Computed values

Au₆Al (space group No. 148), at 15 GPa by DFT-r2SCAN (remark: doubtful) -> real part of the complex refractive index at 589 nm 0.882
Sc₂TiPd (space group No. 123) by DFT-r2SCAN -> elastic modulus C13 73.14 GPa, elastic modulus C33 120.8 GPa, elastic modulus C44 54.35 GPa, VRH Poisson's ratio 0.300, speed of sound (longitudinal, polycrystalline) 5.380 km/s, S-wave velocity of the polycrystalline material 2.873 km/s
CaBiPO6 (space group P312) by DFT-r2SCAN -> polycrystalline shear modulus in the Voigt-Reuss-Hill approximation 57.04 GPa, VRH Young's modulus 147.2 GPa, elastic modulus C11 272.2 GPa, elastic modulus C12 138.5 GPa, elastic modulus C13 53.35 GPa
trigonal Se (space group P3121) by r²SCAN+D3(BJ) -> polycrystalline shear modulus in the Voigt-Reuss-Hill approximation 10.90 GPa, VRH Young's modulus 27.53 GPa, total energy with respect to the P3221 structure 0.00 meV atom⁻¹, VRH Poisson's ratio 0.263 [experimental value: shear modulus 6.46 GPa (gray), Young's modulus 24 GPa, Poisson's ratio 0.27 (trigonal, isotropic value calculated from elastic data)]
C₇H₅Br₂NO₂ (space group No. 2), at 3 GPa by rVV10 (remark: doubtful) -> CBM effective mass 6.05 m₀
Cs₄CrGeBr₁₂ (space group No. 166), +1.5% uniaxial strain along [0001] by DFT-PBEsol -> a-axis length 7.454 Å, c-axis lattice parameter 37.22 Å, mass per unit volume 4.492 g/cm3, average nearest-neighbour interatomic distance 2.754 Å, shortest Cr–neighbor distance in the first coordination shell 2.455 Å, longest Cr–neighbour distance in the first coordination sphere 2.455 Å
C₄H₆N₆O₃ (space group No. 15), -1.2% biaxial strain in the (001) plane by HSE06+D3 -> a-axis length 12.60 Å, unit cell dimension b 8.628 Å, c-axis lattice parameter 7.166 Å, mass per unit volume 1.696 g/cm3, average nearest-neighbour interatomic distance 1.144 Å, shortest O–neighbor distance in the first coordination shell 0.993 Å [experimental value: C4H6N6O3 (C2/c): a = 12.844, b = 8.919, c = 6.988 Å (100 K, X-ray diffraction, on the paper's own axes)]
ordered PtS₁.₆Se₀.₄ (space group No. 164), +3% uniaxial strain along [1-100] by rev-vdW-DF2 -> energy relative to the unstrained structure 7.709 meV atom⁻¹, uniaxial normal stress (compression negative) 4.428 GPa
MoNiAg₂Al₆ (space group No. 38) by HISS -> mean atomic volume 15 Å^3/atom
PdAu₃Sn₆ (space group No. 156) by DFT-PBEsol -> ΔEf -0.3 eV per atom
C₄H₈N₁₀O₈ (space group No. 2), at 1 GPa by rVV10 -> calculated band gap 2.4 eV
MgV₃Fe₈ (space group No. 160) by DFT-PBEsol (remark: doubtful) -> mean atomic volume 12 Å^3/atom
ZrAu₅Ag₂ (space group No. 139) by LDA (VWN) -> density of states N(E) averaged over approximately EF ± 0.2 eV 0.350 states/eV per atom
Ni₂Fe₃Co₂ (space group No. 44) by DFT-HSE06 -> density of states N(E) averaged over approximately EF ± 0.2 eV 0.350 states/eV per atom, near-EF spin polarization -37.75 %, maximum local spin moment 3.188 μB
La₂ZnSb₄ (space group No. 115) by DFT-HSE06 -> density of states N(E) averaged over approximately EF ± 0.2 eV 0.263 states/eV per atom
KAlSe₂ (space group No. 140) by DFT-r2SCAN -> lowest zone-center optical phonon frequency (negative if imaginary) 79.97 cm-1
Sc₃GaAl₃N₇ (space group No. 160) by WC -> directional harmonic mean hole mass ⟨1/mh*⟩⁻¹ 0.627 m₀
BaAsO3 (space group Fm-3m) by AM05 -> CBM effective mass 0.26 m₀
Sc₅Ag₄Al (space group No. 123) by DFT-r2SCAN -> mean atomic volume 20 Å^3/atom
FeCo₃ (space group No. 194) by EAM (force field) (remark: without LO-TO splitting) -> highest optical phonon frequency at Γ 310 cm-1
ZnIr₂Ge (space group No. 225) by DFT-HSE06 (remark: doubtful: it includes the strain energy of another functional's geometry) -> ΔEf -0.3 eV per atom
Co₆PtNi (space group No. 12) by PET-OMat-S (machine-learned potential) -> mean atomic volume 12 Å^3/atom
AgInSn (space group C2/m), -2% uniaxial strain along [001] by DFT-r2SCAN -> mean atomic volume 25 Å^3/atom
K₂Au₂ZrTe₄ (space group No. 21) by DFT-HSE06 -> ΔEf -0.8 eV per atom
Sb₂S₃ (space group No. 11) by rev-vdW-DF2 -> directional harmonic mean hole mass ⟨1/mh*⟩⁻¹ 0.431 m₀, median of the energy distribution of optical transitions 2.705 eV
Eu₂Zn₇Al (space group No. 115), +2% uniaxial strain along [110], other dimensions held by DFT-PBEsol -> near-EF spin polarization 55.87 %, maximum local spin moment 6.739 μB, energy relative to the unstrained structure 2.278 meV atom⁻¹, uniaxial normal stress (compression negative) 1.891 GPa
TlGeSbBr₆ (space group No. 149) by DFT-r2SCAN -> mean atomic volume 36 Å^3/atom
Ag₃CuS₂ (space group No. 88), -1.6% biaxial strain in the (001) plane by DFT-PBEsol -> mean atomic volume 18 Å^3/atom [experimental value: unstrained Ag3CuS2 (I41/amd): volume 18.41 Å³/atom (diffraction)]
Te₂O₃F₂ (space group No. 2), +1.2% uniaxial strain along [100] by rev-vdW-DF2 -> mean atomic volume 14 Å^3/atom
Cu₂MoTe₄ (space group No. 121) by rev-vdW-DF2 -> elastic modulus C33 35.97 GPa, elastic modulus C44 13.58 GPa, VRH Poisson's ratio 0.230
ZrSn3TeS7 (space group Pm) by HSE06+D3(BJ) -> density of states N(E) averaged over approximately EF ± 0.4 eV 0.084 states/eV per atom
CsScSe2 (space group Immm), at 8 GPa by DFT-HSE06 -> absorption edge at α = 10 μm⁻¹ 3.141 eV, optical reflectivity at a wavelength of 589 nm 17.80 %, real part of the complex refractive index at 589 nm 2.460, imaginary part of the refractive index at 589 nm 0.001, real part of the complex refractive index at 193 nm 1.999, imaginary part of the refractive index at 193 nm 1.302